DFT results

WMoS4, sheet, +0.75% uniaxial strain in its plane, at right angles to a shortest lattice vector by GFN1-xTB (tight binding) -> strain energy per atom 0.494 meV/atom, uniaxial membrane stress (negative in compression) 0.685 N/m
BST 50/50 (BaSrTi2O6) [Fm-3m], -2% axial strain in the [001] direction by PBE -> strain energy per atom 4.289 meV/atom, σ (uniaxial, tension positive) -5.369 GPa
gold aluminum sulfide AuAlS2 [R3m] by PBEsol -> cell volume per atom 21.5 Å3/atom
SnSSe [C2/m] by PBE+D3(BJ) -> unit cell dimension a 13.46 Å, unit-cell parameter b 3.760 Å, c 6.492 Å, crystallographic density Dx 5.287 g/cc, mean distance to the closest neighbouring atom 2.628 Å, β angle of the conventional unit cell 118.6 degrees
rock-salt zirconium monocarbide [Fm-3m] by PW91 -> cell volume per atom 13.0 Å3/atom [observed: volume 12.98 Å³/atom (298 K, diffraction)]
cobalt lead hydride CoPbH3 [Cmcm] by rVV10 -> cell volume per atom 11.7 Å3/atom
chromium copper telluride CrCuTe2 [P4/mmm] by r2SCAN (remark: doubtful: it includes the strain energy of another functional's geometry) -> heat of formation -0.13 eV per atom
defect chalcopyrite cadmium gallium telluride by PBEsol -> cell volume per atom 31.3 Å3/atom [observed: volume 31.32 Å³/atom (diffraction)]
lutetium stannate (Lu2Sn2O7) [C2/m] by SevenNet-l3i5 (machine-learned potential) -> cell volume per atom 15.8 Å3/atom
LiGa intermetallic [Fd-3m] by PBEsol -> heat of formation -0.33 eV per atom [observed: formation enthalpy -69 kJ/mol (by direct reaction calorimetry)]
CuPt-ordered GaP0.5As0.5 by PBE0 -> calculated minimum direct band gap 2.297 eV [observed: GaP0.5As0.5 (alloy, F-43m): smallest direct gap 2.04 eV (polycrystal, 1e+17 carriers per cm³, 300 K, electroreflectance)]
strontium iron oxide Sr2Fe2O5 [P4/mmm] by SevenNet-l3i5 (machine-learned potential) -> G_VRH 55.24 GPa, Hill-averaged Young's modulus 142.6 GPa, C11 225.1 GPa, C12 48.88 GPa, C13 69.33 GPa, C33 199.4 GPa
Ba3ZrHf2O9 [P4/mmm] by LDA -> heat of formation -3.79 eV per atom
WMoSe4 [P-6m2], +4.5% biaxial strain in the (0001) plane by GW (G0W0@PBE) (remark: doubtful) -> calculated E_gap 0.74 eV [observed: Mo0.5W0.5Se2 (monolayer, P63/mmc): optical gap 1.63 eV (monolayer, 12 K, photoluminescence)]
10H-ZnS [P63mc], +1.6% biaxial strain in the (0001) plane by PBE -> cell volume per atom 20.6 Å3/atom [observed: unstrained ZnS (10-layer polytype, P63mc): volume 19.76 Å³/atom (diffraction)]
lead tin sulfide Pb4SnS5 [Immm] by r2SCAN (remark: doubtful) -> direction-averaged hole mass mh (harmonic mean) 0.118 mₑ
Sn2GeSiO8 [Cmmm], +4.5% biaxial strain parallel to (001), zero out-of-plane strain by PBE -> mean distance to the closest neighbouring atom 1.939 Å, shortest bond length from Sn to its first coordination sphere 2.067 Å, distance from tin to the furthest atom in its first coordination sphere 2.234 Å
Re2O4Cl5 [P1] by r2SCAN+rVV10 -> net magnetic moment μ 0.09 Bohr magnetons per atom
lanthanum yttrium scandium oxide LaY2ScO6 [R3], -2% axial strain in the [11-20] direction by AM05 -> calculated E_gap 4.33 eV
AlIn4AsSb4 [R3m] by LDA (remark: doubtful: it includes the strain energy of another functional's geometry) -> heat of formation -0.08 eV per atom
Al2Ga3AsSb4 [Cm] by MACE-MPA-0+D3(BJ) (machine-learned potential) -> cell volume per atom 27.5 Å3/atom
Na2CoGe2O6 [Fdd2] by PBE+U -> cell volume per atom 14.5 Å3/atom
yttrium scandium indium nitride YSc2InN4 [I-4m2], -3% axial strain in the [001] direction by PBE0 -> calculated minimum direct band gap 2.462 eV
ordered CdSe0.2Te0.8 [C2/m] by PBE -> average distance from the Cd site to its 6 nearest neighbors 3.024 Å